Computed values

| Crystal | Symmetry | Functional | Formation energy [eV/atom] | measured |
|---|---|---|---|---|
| MgRh<sub>2</sub>Pb | Pmma, #51 | r²SCAN | -0.3 | - |
| Ni3Sn-type LaAl3 | P63/mmc | r²SCAN | -0.5 | formation enthalpy = -176 kJ/mol (powder, direct calorimetry) |